Computed values

1. hexagonal Nb4AuC2S [P-6m2]: DFT-PBEsol formation energy from the elements -0.73 eV per atom
2. cubic HgTe [F-43m], -2.4% biaxial strain parallel to (001): DFT-PBEsol strain energy per atom 4.929 meV per atom, average of the two in-plane principal stresses (tension taken as positive) -0.976 GPa
3. tetragonal ordered MgS0.8Te0.2 [I-4m2], -2% biaxial strain parallel to (001): DFT-r2SCAN static k value 6.6
4. cubic TaZrMn4 [F-43m]: DFT-HSE06 net spin moment 1.82 μB per atom
5. tetragonal Y2CuNi [P4/mmm]: HSE12 min. optical phonon freq. at Γ (imag. as negative) 79.54 cm^-1
6. Ag2AuTlTiTe4 [P-42m]: HSE12 min. optical phonon freq. at Γ (imag. as negative) 30.20 cm^-1
7. tetragonal TiMoCu [P4/nmm], -0.75% biaxial strain parallel to (100): DFT-r2SCAN c 8.762 Å, ρ 8.004 g/cc, ⟨d_NN⟩ 2.617 Å, distance from titanium to the closest atom in its first coordination shell 2.622 Å, longest center-to-vertex distance in the Ti coordination polyhedron 2.731 Å, ε_zz (z normal to the (100) plane) 0.598 %
8. rhombohedral BiScF6 [R-3]: DFT-r2SCAN (remark: doubtful) electron band mass 1.09 m_0
9. orthorhombic Al3P2As [Pmm2]: DFT-PBEsol electron band mass 0.30 m_0
10. rhombohedral ordered HgSe0.8Te0.2 [R3m]: Stillinger-Weber (force field) (remark: without LO-TO splitting) top zone-centre optical mode 213 cm^-1
11. cubic TaAgCu4 [F-43m]: DFT-PBEsol near-Fermi-level density of states (DOS, window half-width ≈ 0.2 eV) 0.256 states/eV per atom, Hill-averaged shear modulus G_H 87.49 GPa, modulus of elasticity (Hill average) 226.9 GPa, elastic modulus C11 283.6 GPa, elastic modulus C12 137.2 GPa, elastic modulus C44 98.54 GPa
12. D022 TaPd3 [I4/mmm]: DFT-HSE06 (remark: doubtful: it includes the strain energy of another functional's geometry) formation energy from the elements -0.62 eV per atom [measured: formation enthalpy -0.3742 eV/atom (direct synthesis calorimetry at 1473 K)]
13. orthorhombic RuCu2 [Immm]: DFT-PBEsol (remark: without LO-TO splitting) top zone-centre optical mode 225 cm^-1
14. orthorhombic W2IrNi [Pmmm]: DFT-r2SCAN electrical resistivity at 300 K 15.7 uOhm cm
15. triclinic AgInSnTe2Se2 [P1]: DFT-PBEsol Hill-averaged shear modulus G_H 14.50 GPa, modulus of elasticity (Hill average) 37.15 GPa, highest Γ-point phonon frequency of the simulation cell 215.7 cm^-1, enthalpy of mixing ΔH_mix from the I-4 end members AgInSnTe4 and AgInSnSe4 4.393 meV per atom, VRH Poisson's ratio 0.281, longitudinal sound velocity v_l (polycrystalline) 2.836 km s⁻¹
16. trigonal Hf2ZrS2Se4 [P3m1]: HSE06+D3(BJ) calculated band gap 1.14 eV
17. tetragonal Ca2RhGaN [P4/mmm]: DFT-HSE06 elastic modulus C33 302.2 GPa, elastic modulus C44 47.80 GPa, VRH Poisson's ratio 0.297, longitudinal sound velocity v_l (polycrystalline) 5.231 km s⁻¹, polycrystalline transverse sound velocity 2.809 km s⁻¹, Debye temperature Θ_D from the average sound velocity 350.5 K
18. trigonal ordered PbGe0.5Sn0.5 [P3m1]: DFT (LDA) formation energy from the elements 0.19 eV per atom
19. trigonal ordered Ga0.5Al0.5N [P3m1], (10-10) in-plane biaxial strain of +2.4%, no out-of-plane cell relaxation: DFT-PBEsol strain energy per atom 16.73 meV per atom, average of the two in-plane principal stresses (tension taken as positive) 10.24 GPa
20. K3Sc3TeSe5 [Cm]: DFT-PBEsol reciprocal of the direction-averaged inverse hole effective mass 0.352 m_0, Hill-averaged shear modulus G_H 25.72 GPa, modulus of elasticity (Hill average) 63.86 GPa, highest Γ-point phonon frequency of the simulation cell 269.1 cm^-1, enthalpy of mixing ΔH_mix from the R-3m end members KScSe2 and KScTe2 9.946 meV per atom, VRH Poisson's ratio 0.241
21. tetragonal TiCoAl [I4mm]: DFT (LDA) elastic modulus C13 135.8 GPa, elastic modulus C33 207.9 GPa, elastic modulus C44 100.5 GPa, VRH Poisson's ratio 0.297, longitudinal sound velocity v_l (polycrystalline) 6.823 km s⁻¹, polycrystalline transverse sound velocity 3.668 km s⁻¹
22. cubic CsAu [Fm-3m]: DFT-HSE06 cell length a 7.443 Å, ρ 5.313 g/cc, ⟨d_NN⟩ 3.722 Å [measured: CsAu (CsCl type, Pm-3m): density 7.065 g/cm³]
23. α-AgGaO2 [R-3m], +3% shear strain between [11-20] and [0001]: DFT-r2SCAN calculated band gap 1.09 eV [measured: unstrained AgGaO2 (α, delafossite, R-3m): band gap 2.38 eV]
24. tetragonal BaYAu2 [P4/mmm]: DFT-PBEsol incompressibility 59 GPa